{"formula": "BaSF", "sg": "Cmce", "xc": "r²SCAN", "average volume per atom [A^3/atom]": 23.8, "experiment": "BaSF (C2/m): volume 22.68 Å³/atom (293 K, diffraction)"}
{"formula": "HfPdZn", "sg": "Pnma", "case": "treated as non-magnetic", "xc": "r²SCAN", "average volume per atom [A^3/atom]": 16.9}
{"formula": "antimony pentoxide", "sg": "C2/c", "xc": "r2SCAN+rVV10", "average volume per atom [A^3/atom]": 11.4, "experiment": "volume 11.37 Å³/atom (diffraction)"}
{"formula": "Hf2ZrSi2", "sg": "P4/mbm", "xc": "r²SCAN", "average volume per atom [A^3/atom]": 18.2}
{"formula": "PbRuF₆", "sg": "P-1", "xc": "r²SCAN", "average volume per atom [A^3/atom]": 15.5}
{"formula": "SrPaCl₆", "sg": "R-3", "xc": "r2SCAN+rVV10", "average volume per atom [A^3/atom]": 30.6}
{"formula": "bismuth magnesium titanate", "sg": "R3", "xc": "r²SCAN", "average volume per atom [A^3/atom]": 12.6}
{"formula": "Cu(AsF₆)F", "sg": "Imma", "xc": "r2SCAN+U", "average volume per atom [A^3/atom]": 13.9}
{"formula": "wurtzite-stannite Cu₂MnGeS₄", "xc": "HSE06", "average volume per atom [A^3/atom]": 19.5}
{"formula": "tetraarsenic tetrasulfide", "sg": "C2/c", "xc": "r2SCAN+rVV10", "average volume per atom [A^3/atom]": 25.0, "experiment": "volume 25.08 Å³/atom (diffraction)"}
{"formula": "Fe₃Pb₂", "sg": "R-3m", "xc": "r²SCAN", "average volume per atom [A^3/atom]": 17.9}
{"formula": "Cu₂HgSnTe₂Se₂", "sg": "C2", "xc": "r2SCAN+rVV10", "average volume per atom [A^3/atom]": 26.9}